First-principles data

AlAg, (100) slab, about 9 Å thick ({110} on the underlying cubic axes), with Sn for the outermost Al; HSE; E_vac − E_F 4.20 eV
Ir2Zr (space group #141), (001) face, 12.3 Å film; HSE; calculated band-gap energy 0.00 eV [lab value: bulk Ir2Zr (Fd-3m): band gap 0 eV (a metal, no gap)]
KCsO (space group #12), (001) face, 20.3 Å film; LDA; calculated band-gap energy 0.43 eV
BaCu2P4 (space group Fddd), (010) surface, 5.0 Å film; HSE; valence band maximum below the vacuum level 3.89 eV